First-principles data

| crystal | space group | system | method | remark | result | measured |
|---|---|---|---|---|---|---|
| BaMg₂Ge₂ | I4/mmm, no. 139 | - | r2SCAN | - | volume 24.7 Å^3/atom | volume = 24.71 Å³/atom (diffraction) |
| Zn₃CoFe₈O₁₆ | P4̄m2, no. 115 | - | r2SCAN+U | - | G-modulus 75 GPa; modulus of elasticity in tension 197 GPa | - |
| Pr₂Cu₂Cd | C2/m, no. 12 | - | r2SCAN | - | formation energy from the elements -0.26 eV per atom | - |
| Mg₃SeS₂ | Cc, no. 9 | - | r2SCAN | - | density ρ 2.52 g/cc; energy above the lowest-energy combination of other phases 25 meV per atom; cohesive energy (E_coh) 3.84 eV per atom | - |
| Cu₃Nb₂O₈ | P1̄, no. 2 | - | r2SCANh | - | calculated band-gap energy 2.57 eV | Cu3Nb2O8 (P-1): band gap = 2.5 eV (film, 145 nm, 295 K, UV-vis absorption edge) |
| Sr₂Ga | Pnma, no. 62 | - | r2SCAN+rVV10 | - | volume 39.3 Å^3/atom | - |
| Mg₂Zr | C2/m, no. 12 | - | r2SCAN | - | net magnetization 0.00 μB per atom | - |
| HfCoSi | Pnma, no. 62 | (201) face | r2SCAN | - | work function Φ 4.05 eV | - |
| ZnTi₃N₂ | P6₃/mmc, no. 194 | - | r2SCAN | - | G-modulus 118 GPa; modulus of elasticity in tension 288 GPa | - |
| La₆InSi₂ | Immm, no. 71 | - | r2SCAN | - | formation energy from the elements -0.56 eV per atom | - |
| 2H delafossite AgCoO₂ | - | - | r2SCAN+U+rVV10 | - | density ρ 7.65 g/cc; energy above the lowest-energy combination of other phases -93 meV per atom | - |
| LaIr₂In₇ | I4/mmm, no. 139 | (116) face | r2SCAN | - | work function Φ 3.97 eV | - |
| FeSi-type CoSi | - | - | the RPA on the volume (on r2SCAN's orbitals) | - | V_RPA 10.92 Å^3/atom | - |
| HoAsSe | Pnma, no. 62 | - | r2SCAN | - | volume 22.0 Å^3/atom | - |
| Ni₃Sn | P6₃/mmc, no. 194 | (213̄0) face, NSP calculation | PBEsol | - | surface energy 1.81 J m⁻² | - |
| Ba₇Ru₁₆VO₄₈ | P31m, no. 157 | - | r2SCAN | - | volume 14.9 Å^3/atom | - |
| Cd₂ZnTe₂Se | Imm2, no. 44 | - | r2SCAN+rVV10 | - | net magnetization 0.00 μB per atom | - |
| WFe₂B₄ | Immm, no. 71 | - | r2SCAN | - | formation energy from the elements -0.25 eV per atom | - |
| MgRuO₄ | P2/c, no. 13 | - | HSE06 | - | calculated lowest direct bandgap 1.44 eV; calculated electronic band gap E_g with SOC included 1.40 eV | - |
| LiTa₃O₈ | C2/c, no. 15 | - | r2SCAN | - | density ρ 8.18 g/cc; energy above the lowest-energy combination of other phases -10 meV per atom; cohesive energy (E_coh) 7.02 eV per atom | - |
| VMoC | P3m1, no. 156 | - | PBEsol | - | density ρ 7.70 g/cc; energy above the lowest-energy combination of other phases 58 meV per atom; density of states at the Fermi level 0.47 per eV per atom | - |
| MnSnTeO₆ | P321, no. 150 | (112̄0) face | r2SCAN | may be polar | surface energy 1.31 J m⁻² | - |
| La2GeS | I41/amd | (105) surface | r2SCAN+rVV10 | - | surface energy 1.02 J m⁻² | - |
| SrCa₂BN₃ | P4/mmm, no. 123 | - | r2SCAN | - | density ρ 3.31 g/cc; energy above the lowest-energy combination of other phases 44 meV per atom; cohesive energy (E_coh) 4.96 eV per atom | - |